First-principles data

Experiment gives YI3 (R-3) a formation enthalpy of -615.2 kJ/mol (298 K, solution calorimetry in 4 N HX). At the r2SCAN level, YI3 (yttrium triiodide) (space group R-3) (remark: doubtful: it includes the strain energy of another functional's geometry) shows an enthalpy of formation of -1.84 eV per atom.
At the PBE+D3(BJ) level, a Bi-on-Mo substitution (next to 2 S and 4 Se) in MoSSe (space group Cm) (1 out of 8) shows a lattice constant a of 25.32 Å, a lattice parameter b of 3.308 Å, a lattice constant c of 5.703 Å, a mean distance between the dopant and its 6 nearest neighbours of 2.720 Å and a relative change in volume per atom of 4.765 %.
At the PBEsol level, Bi2SeS2 (space group Pnma) shows a m_h* (harmonic average over directions) of 1.190 mₑ, a Hill shear modulus of 13.78 GPa, a Hill-averaged Young's modulus of 36.86 GPa, a highest Γ-point phonon frequency of the simulation cell of 268.8 cm-1, a ν_VRH of 0.338 and a longitudinal wave speed c_L in a polycrystal of 2.760 km s⁻¹.
At the PBE level, the (111) surface of L12 PtNi3 (space group Pm-3m) (6.3 Å film) shows an E_surf of 1.78 J/m².